Calculated properties

Pb$_3$S$_2$Se in P-1, no. 2, neutral $\mathrm{Va_{S}}$ (site 1 of 3), supercell of 36 atoms by r2SCAN => computed largest eigenvalue gap in the neighborhood of the Fermi level 0.394 eV, computed energy separation between the highest filled and lowest empty states 0.394 eV
(11-20)-oriented Hg$_2$STe surface in R3m, no. 160, thickness t = 6.6 Å by PBE (remark: doubtful: it includes the strain energy of another functional's geometry) => surface energy per unit area 0.09 J m-2
TiVSi4 in Amm2, (010) surface, 3.5 Å film by PBE => surface energy per unit area 2.01 J m-2
(001)-oriented copper disulphide surface in Pa-3, no. 205, thickness t = 8.6 Å by r2SCAN => computed band gap E$_g$ 0.00 eV [experimental value: bulk CuS2 (Pa-3): band gap = 0 eV (a metal, no gap)]
Ga$_3$Al$_2$AsSb$_4$ in Cm, no. 8 by HSE06@PBE => computed band gap E$_g$ 1.30 eV
thallium monofluoride-II, isolated sheet, 3 monolayers by LDA => E$_{vac}$ − E$_{VBM}$ 5.93 eV
Ir$_5$CoAl$_6$ intermetallic in Cmmm, no. 65, (010) facet, thickness t = 6.4 Å by PBE => magnetic moment 0.09 Bohr magnetons per atom
ZrO2 in Pca21, N substituting for O (3-fold site), 1 in 16 by r2SCAN => lattice parameter a 5.287 Å, unit-cell edge length b 5.084 Å, cell parameter along the c axis 5.121 Å, average nearest-neighbor distance at the 3-coordinate dopant site 2.172 Å, volume change per atom 0.694 %
chalcopyrite ZnGeP2 in I-42d, neutral Ge-on-P antisite, 32-atom cell by PBE => mean outward displacement of first-shell atoms from the defect site 0.078 Å, largest displacement of a host atom 0.148 Å
Al$_4$Hf$_2$C$_5$ (aluminum hafnium carbide) in R-3m, no. 166, neutral $\mathrm{O_{i}}$, 33-atom supercell, elemental reference states by PW91 (remark: doubtful: it includes the strain energy of another functional's geometry) => E$_f$ -0.88 eV
Ba$_2$LaNbO$_6$ (barium lanthanum niobium oxide) in C2/m, no. 12, (010) facet, thickness t = 6.1 Å by PBE => conduction band minimum below the vacuum level 2.37 eV
In$_3$Se$_2$S in Cm, no. 8, isolated sheet, 1 layer thick by optB88-vdW => CBM effective mass 0.20 m_e